DFT-PBEsol gives CeCoO3 (cerium cobalt oxide) (R-3c, no. 167) a calculated band-gap energy of 0.00 eV.

DFT-PBEsol gives SiSn (Fmmm, no. 69) ((010) in-plane biaxial strain of -2.4%) a calculated band-gap energy of 0.00 eV.

PBE0@PBE gives Ga2AlAs3 (gallium aluminum arsenide) (P3m1, no. 156) ((0001) in-plane biaxial strain of -1.5%) a calculated band-gap energy of 2.36 eV.

HSE06@PBE gives Cs2ClBr (C2/m, no. 12) ((001) in-plane biaxial strain of -0.8%) a calculated band-gap energy of 5.55 eV.

rev-vdW-DF2 predicts that intermetallic ThZn2 (P6/mmm, no. 191) (+2.4% shear deformation between [1-100] and [11-20]) has a calculated band-gap energy of 0.00 eV.

GW (G0W0 from PBE) gives tetragonal ZrO2 ((110) in-plane biaxial strain of +2%) a calculated band-gap energy of 5.46 eV. Experiment gives unstrained ZrO2 (tetragonal, P42/nmc) a band gap of 5.8 eV.

revPBE gives thortveitite (Sc2Si2O7) (C2/m, no. 12) a calculated band-gap energy of 4.36 eV.

r2SCAN+D4 predicts that moissanite-6H (SiC) ((11-20) in-plane biaxial strain of +1.2%) has a calculated band-gap energy of 2.24 eV. In the lab, unstrained SiC (6H, P63mc) shows a band gap of 3.0 eV (UV-Vis-NIR transmission).

B3LYP predicts that HfPtS2Se2 (P2/m, no. 10) has a calculated band-gap energy of 1.47 eV.

DFT-r2SCAN predicts that Ti3CrW2N6 (titanium chromium tungsten nitride) (P-6, no. 174) has a calculated band-gap energy of 0.00 eV.

rSCAN predicts that MgB2C2 (P-3m1, no. 164) has a calculated band-gap energy of 2.40 eV.

HSE06@PBE gives GeSiO4 (Fmmm) a calculated band-gap energy of 5.78 eV.

DFT (LDA) predicts that MgZn2S3 (P3m1) has a calculated band-gap energy of 2.15 eV.

DFT-PBEsol gives InGaPAs (P3m1, no. 156) (under 4 GPa pressure) (remark: doubtful: the gap is so narrow that the bands may be crossed or inverted) a calculated band-gap energy of 0.06 eV.

PW91 predicts that Hf2GeO3 (P-6m2) has a calculated band-gap energy of 0.00 eV.

DFT (LDA) predicts that Sn4C3Ge (P3m1, no. 156) has a calculated band-gap energy of 0.00 eV.

optB88-vdW predicts that 15R-ZnS (under 6 GPa pressure) has a calculated band-gap energy of 2.46 eV. Experimentally, ZnS (sphalerite, F-43m) at ambient pressure has a band gap of 3.6 eV.

rev-vdW-DF2 predicts that Mo3ReS6Se2 (P3m1) (+4.5% biaxial strain in the (0001) plane) has a calculated band-gap energy of 0.00 eV.

TPSS predicts that In4PAs3 (Pmm2, no. 25) (remark: doubtful: so small a gap may close between the k-points) has a calculated band-gap energy of 0.02 eV.

GW (G0W0 from PBE) gives Ti2N2O (Cmc21) (+3.6% shear strain between [100] and [001]) a calculated band-gap energy of 3.41 eV.

DFT-PBEsol predicts that TiW (Cmmm) (-1% biaxial strain in the (001) plane) has a calculated band-gap energy of 0.00 eV.

DFT (LDA) gives Sc4InAlN6 (C2/m) (+2% uniaxial strain along [001], other dimensions held) a calculated band-gap energy of 0.81 eV.

DFT-HSE06 predicts that Hf2ZrTiO8 (hafnium zirconium titanium oxide) (C222, no. 21) ((001) in-plane biaxial strain of +0.5%) has a calculated band-gap energy of 4.63 eV.

DFT-PBEsol gives NaGaSTe (R3m, no. 160) a calculated band-gap energy of 0.85 eV.